{"compound": "MgHg2Zn3Te6", "space_group": "P3m1", "system": "-2.4% biaxial strain in the (10-10) plane", "method": "GGA-PBEsol", "mean atomic volume [A^3/atom]": 30}
{"compound": "tetragonal FeSbO4", "space_group": "I4_1md", "system": "biaxial ε_∥ = +1.2%, (001) plane", "method": "r²SCAN", "mean atomic volume [A^3/atom]": 11}
{"compound": "rock-salt ZnO", "space_group": "Fm-3m", "system": "-1% axial strain in the [111] direction", "method": "HSE06", "mean atomic volume [A^3/atom]": 10, "experiment": "unstrained ZnO (P63mc): volume = 11.90 Å³/atom (293 K, diffraction)"}
{"compound": "rhombohedral WHfAg2O6", "space_group": "R3", "method": "HSE06", "mean atomic volume [A^3/atom]": 14}
{"compound": "orthorhombic FeS2", "system": "+2.4% axial strain in the [010] direction", "method": "GGA-PBEsol", "mean atomic volume [A^3/atom]": 13, "experiment": "unstrained FeS2 (Pnnm): volume = 13.61 Å³/atom (diffraction)"}
{"compound": "orthorhombic CdTa", "space_group": "Cmme", "method": "MACE-MPA-0 (machine-learned potential)", "mean atomic volume [A^3/atom]": 20}
{"compound": "trigonal USb2O6", "space_group": "P-3m1", "method": "r²SCAN", "mean atomic volume [A^3/atom]": 13, "experiment": "USb2O6 (C2/m): volume = 14.96 Å³/atom (diffraction)"}
{"compound": "tetragonal RuNiSrGe2", "space_group": "I-4m2", "system": "biaxial ε_∥ = +0.8%, (100) plane", "method": "PET-OMat-S (machine-learned potential)", "mean atomic volume [A^3/atom]": 19}
{"compound": "tetragonal Sn3Pd4La2Si", "space_group": "P-4m2", "method": "GGA-PBEsol", "mean atomic volume [A^3/atom]": 21}
{"compound": "monoclinic ReWS2Te2", "space_group": "Cm", "system": "pressure: 2 GPa", "method": "rVV10", "mean atomic volume [A^3/atom]": 22}
{"compound": "ScTiNi", "space_group": "P-62m", "method": "r2SCAN+rVV10", "mean atomic volume [A^3/atom]": 17}
{"compound": "monoclinic Sr6AsP2At3", "space_group": "C2/m", "system": "-1% axial strain in the [100] direction", "method": "GGA-PBEsol", "mean atomic volume [A^3/atom]": 35}
{"compound": "hexagonal In4CuNi7", "space_group": "P-6m2", "method": "GGA-PBEsol", "mean atomic volume [A^3/atom]": 14}
{"compound": "hexagonal Hf3S", "space_group": "P6_322", "method": "GGA-PBEsol", "mean atomic volume [A^3/atom]": 20}
{"compound": "ZnSc2SnO6", "space_group": "R3", "method": "HSE06", "mean atomic volume [A^3/atom]": 12}
{"compound": "monoclinic Ga3SbN2As2", "space_group": "Pm", "method": "GGA-PBEsol", "mean atomic volume [A^3/atom]": 18}